As measured, BaSnO3 (Pm-3m) has a smallest direct gap of 3.1 eV (cubic perovskite, single crystal, optical transmission). Calculations on cubic BaSnO3 (started as P4mm) with GW (G₀W₀@PBE) yield a calculated lowest direct bandgap of 2.525 eV.
With HSE06@PBE, we obtain for GaYO3 (R-3c) a calculated lowest direct bandgap of 5.319 eV.
With TPSS, we obtain for Ba2SbTaO6 (Fm-3m) a calculated lowest direct bandgap of 1.763 eV.
Experiment gives unstrained CaSe (NaCl structure, Fm-3m) a smallest direct gap of 4.9 eV (2 K, at X). With GW (G₀W₀@PBE), we obtain for rock-salt CaSe (+2.25% shear strain between [001] and [110]) a calculated lowest direct bandgap of 4.568 eV.
Calculations on YAlSi2O7 (C2) with HSEsol yield a calculated lowest direct bandgap of 6.635 eV.
Calculations on B6N5Sb (R32) with PBE0@PBE yield a calculated lowest direct bandgap of 2.258 eV.
Calculations on Al2AsBi (P3m1) with r2SCAN meta-GGA (remark: doubtful: the gap is so narrow that the bands may be crossed or inverted) yield a calculated lowest direct bandgap of 0.069 eV.
With PBE+D3(BJ), we obtain for Ga4Se3S (P3m1) a calculated lowest direct bandgap of 0.915 eV.
Calculations on Al5PAs4 (R3m) with r2SCAN meta-GGA yield a calculated lowest direct bandgap of 2.590 eV.
Calculations on Al2TaNbN4O2 (P1) (+2% biaxial strain in the (001) plane, other dimensions held) with r2SCAN meta-GGA yield a calculated lowest direct bandgap of 3.104 eV.
Measurements on SiC (3C, F-43m) find a smallest direct gap of 6.0 eV (298 K). Calculations on 14H-SiC (P3m1) with DFT (PBE) yield a calculated lowest direct bandgap of 2.922 eV.
With HSE06@PBE, we obtain for Ge5SiN8 (F-43m) (+1.5% uniaxial strain along [111]) a calculated lowest direct bandgap of 3.071 eV.
With HSE06 hybrid DFT, we obtain for Rb2SeCl3I3 (R3m) (at 6 GPa) a calculated lowest direct bandgap of 1.586 eV.
With HSE06@PBE, we obtain for Cd4HgSe5 (Imm2) (on the lattice of Cd4HgS5) a calculated lowest direct bandgap of 1.326 eV.
With DFT (PBEsol), we obtain for AlB3N2P2 (R3m) (at 6 GPa) a calculated lowest direct bandgap of 1.025 eV.
Calculations on MgHgCl4 (P-4m2) (at 2 GPa) with PBE+D3(BJ) yield a calculated lowest direct bandgap of 2.247 eV.
In experiments on SiO2 (P42/mnm), the optical gap is 8.75 eV (single crystal, 290 K, optical absorption threshold). With HSE03, we obtain for low cristobalite (SiO2) a calculated lowest direct bandgap of 7.101 eV.
With DFT (PBEsol), we obtain for Zn6S3SeTe2 (P3m1) (+0.8% biaxial strain in the (0001) plane) a calculated lowest direct bandgap of 0.358 eV.
With HSE06 hybrid DFT, we obtain for a nanosheet of CdCl2 (-1% biaxial strain in its plane) a calculated lowest direct bandgap of 5.545 eV.
With DFT (PBEsol), we obtain for Pb2F2ClBr (P4mm) a calculated lowest direct bandgap of 2.885 eV.
Experiment gives CuGaO2 (Pna21) an optical gap of 1.47 eV (at an unstated temperature, by diffuse reflectance, on a powder). Calculations on 2H delafossite CuGaO2 with HSE06+D3(BJ) yield a calculated lowest direct bandgap of 3.525 eV.
With DFT (PBE), we obtain for Sc2GaAlN4 (Imm2) a calculated lowest direct bandgap of 0.770 eV.
Calculations on InVO4 (I4_1/amd) with PBE0 yield a calculated lowest direct bandgap of 4.934 eV.
Calculations on In4P3As (Amm2) with r²SCAN0 yield a calculated lowest direct bandgap of 1.810 eV.
Calculations on a nanosheet of AgP2BiS6 (on the lattice of AgP2BiSe6) with HSE06+D3(BJ) (remark: doubtful: a control may not isolate what it is meant to, or may not be quite as described) yield a calculated lowest direct bandgap of 3.137 eV.
Calculations on HgSiNAs (P3m1) (on the lattice of HgSiNP) with r²SCAN+rVV10 (remark: doubtful: the gap is so narrow that the bands may be crossed or inverted) yield a calculated lowest direct bandgap of 0.046 eV.
Calculations on ZnSiN2 (R3m) with optB88-vdW yield a calculated lowest direct bandgap of 0.760 eV.
With HSE06 hybrid DFT, we obtain for BaSrZr2O6 (Amm2) a calculated lowest direct bandgap of 5.169 eV.
Calculations on orthorhombic SrZrO3 (Pnma) (-1.5% uniaxial strain along [010]) with HSEsol yield a calculated lowest direct bandgap of 5.377 eV.
With PBE0@PBE, we obtain for Rb2AgYCl6 (Fm-3m) (on the lattice of Rb2AgSbCl6) a calculated lowest direct bandgap of 6.594 eV.
Calculations on KBaPbNbO6 (F-43m) with DFT-LDA yield a calculated lowest direct bandgap of 1.408 eV.
With HSE06@PBE, we obtain for Li7TaO6 (R3) (+1.5% uniaxial strain along [1-100]) a calculated lowest direct bandgap of 6.588 eV.